tetragonal SnTaBa₂O₆ [P4/mmm, tetragonal] by SevenNet-l3i5 (machine-learned potential) -> bulk modulus B 102 GPa
FeNi5 [P-62m] by PBEsol -> average DOS within approximately ±0.2 eV of the Fermi level 1.048 states/eV per atom, electron spin polarization in an energy window around E_F -69.05 %, Voigt–Reuss–Hill shear modulus 95.03 GPa, Hill-averaged Young's modulus 250.0 GPa, elastic stiffness constant C11 367.9 GPa, elastic stiffness constant C12 174.1 GPa
Sc2IrNi2Pt [C2/c] by PBEsol -> average volume per atom 14.9 A^3/atom
triclinic NbTa₃O₁₀ [P1, triclinic] by DD-RSH-CAM -> theoretical minimum direct band gap 5.349 eV
tetragonal Hg₂PbSeTe₂ [I4/mmm, tetragonal] by PBEsol -> average DOS within approximately ±0.2 eV of the Fermi level 0.420 states/eV per atom, Voigt–Reuss–Hill shear modulus 19.79 GPa, Hill-averaged Young's modulus 52.94 GPa, elastic stiffness constant C11 84.86 GPa, elastic stiffness constant C12 56.06 GPa, elastic stiffness constant C13 34.37 GPa
hexagonal IrSb [P6₃mc, hexagonal] by r2SCAN+SOC -> average DOS within approximately ±0.2 eV of the Fermi level 0.470 states/eV per atom, ⟨v_F⟩ 6.644 10⁵ m/s, total energy with respect to the P63/mmc structure 429.9 meV atom⁻¹
CaGa4O7 [C2/c] by PBEsol -> average volume per atom 13.6 A^3/atom [experimental value: volume 13.36 Å³/atom (diffraction)]
triclinic C₅₀H₆₀N₄S₂ [P1̄, triclinic], external pressure of 4 GPa by PET-OMat-S+D3(BJ) (machine-learned potential) (remark: without LO-TO splitting) -> maximum zone-center phonon frequency (no LO-TO splitting) 3188 cm⁻¹
tetragonal HgCd₄Se₅ [I4/mmm, tetragonal] by PET-OMat-S (machine-learned potential) -> average volume per atom 23.9 A^3/atom
monoclinic SnMo₂ZrSe₈ [P2/m, monoclinic], external pressure of 2 GPa by GFN1-xTB (tight binding) -> average DOS within approximately ±0.4 eV of the Fermi level 0.532 states/eV per atom
Cd5Zn2Se7 [R3m], +1.5% biaxial strain in the (0001) plane, other dimensions held by Stillinger-Weber (force field) -> E_strained − E_unstrained 5.169 meV atom⁻¹, mean biaxial stress (tension positive) 2.063 GPa
NiCu5Pd3 [Imm2] by SevenNet-0 (machine-learned potential) -> bulk modulus B 163 GPa
trigonal Zr₂C [P3̄m1, trigonal] by OFR2 -> formation enthalpy -0.72 eV/atom
orthorhombic GaAlNBi [Pmn2₁, orthorhombic] by r2SCAN+D3(BJ) -> average volume per atom 19.7 A^3/atom
cubic ZrSi₃ [Pm3̄m, cubic] by r²SCAN -> average volume per atom 15.6 A^3/atom
C5H4N2O2 [P21/m], -3% uniaxial strain along [010], other dimensions held by HSE06+D3 -> theoretical E_g 4.37 eV
Ag2MnSeO6 [R3], spins 120° spiral by PBEsol+U -> largest on-site spin moment 2.604 μ_B, energy difference ΔE with respect to the FM-initialised solution 2.026 meV per Mn atom
monoclinic SnGe₃O₈ [C2/m, monoclinic], +2% axial strain in the [100] direction by rigid-ion Morse (force field) -> average volume per atom 10.1 A^3/atom
monoclinic Sn₂CdPbTe₄ [P2/m, monoclinic] by r²SCAN -> a-axis lattice constant 7.740 Å, b lattice parameter 4.493 Å, cell length c 7.783 Å, crystallographic density D_x 6.946 g/cm³, average nearest-neighbor distance 3.142 Å, β angle of the conventional unit cell 109.5 °
monoclinic C₅FeO₅ [C2/c, monoclinic], external pressure of 3 GPa by r2SCAN0 -> theoretical minimum direct band gap 5.725 eV
tetragonal Co₄Pt₄Ge [I4/mmm, tetragonal] by HSE06 -> magnetic moment 1.00 μB per atom
tetragonal PdFe₇ [I4/mmm, tetragonal] by N12 -> average volume per atom 11.8 A^3/atom
orthorhombic CoMnB₂ [Pmc2₁, orthorhombic] by r²SCAN -> magnetic moment 0.55 μB per atom [experimental value: Co0.5Mn0.5B (alloy, Pnma): saturation moment per atom 0.4245 μB (VSM)]
triclinic C₈H₈N₁₈O₈ [P1̄, triclinic] by r2SCAN+D4 -> theoretical E_g 1.92 eV